{"formula": "orthorhombic sodium niobium sulfide (NaNbS6)", "sg": "#63", "xc": "r2SCAN", "average volume per atom [Å^3/atom]": 23.6}
{"formula": "rhombohedral lanthanum thorium carbide (LaThC2)", "sg": "#166", "xc": "r2SCAN+rVV10", "average volume per atom [Å^3/atom]": 19.2}
{"formula": "orthorhombic palladium gold indium hydride (PdAu17In36H)", "sg": "#25", "case": "NM calculation", "xc": "r2SCAN", "average volume per atom [Å^3/atom]": 23.2}
{"formula": "monoclinic TlLa6Hf10Se6S20", "sg": "#12", "xc": "r2SCAN", "average volume per atom [Å^3/atom]": 25.0}
{"formula": "monoclinic Sr2B2N3I", "sg": "#4", "xc": "r2SCAN+rVV10", "average volume per atom [Å^3/atom]": 21.0}
{"formula": "cubic Be6SiCl4F12", "sg": "#217", "xc": "r2SCAN", "average volume per atom [Å^3/atom]": 14.5}
{"formula": "orthorhombic intermetallic MnFe7Co3Al", "sg": "#25", "xc": "r2SCAN", "average volume per atom [Å^3/atom]": 11.8}
{"formula": "Mn2InSbO6", "sg": "P1", "xc": "r2SCAN+U", "average volume per atom [Å^3/atom]": 12.5}
{"formula": "hexagonal hafnium(III) bromide", "sg": "#193", "xc": "r2SCAN+rVV10", "average volume per atom [Å^3/atom]": 29.9}
{"formula": "tetragonal intermetallic Rh3Cu", "sg": "#139", "xc": "r2SCAN", "average volume per atom [Å^3/atom]": 13.2}
{"formula": "NaCa3SiS3", "sg": "P-42m", "xc": "r2SCAN", "average volume per atom [Å^3/atom]": 23.3}
{"formula": "zinc-blende manganese monoselenide", "xc": "r2SCAN+rVV10", "average volume per atom [Å^3/atom]": 24.5, "lab value": "volume 24.64 Å³/atom (diffraction)"}
{"formula": "Ca7Al", "sg": "Fm-3m", "xc": "r2SCAN", "average volume per atom [Å^3/atom]": 37.8}
{"formula": "monoclinic yttrium chromium oxide (Y7Cr8O24)", "sg": "#6", "xc": "r2SCAN", "average volume per atom [Å^3/atom]": 10.9}
{"formula": "trigonal Na2Sn3B3N3Se4", "sg": "#150", "xc": "r2SCAN+rVV10", "average volume per atom [Å^3/atom]": 19.8}
{"formula": "β-K2SO4-type dibarium silicate", "xc": "r2SCAN", "average volume per atom [Å^3/atom]": 16.0, "lab value": "volume 15.84 Å³/atom (diffraction)"}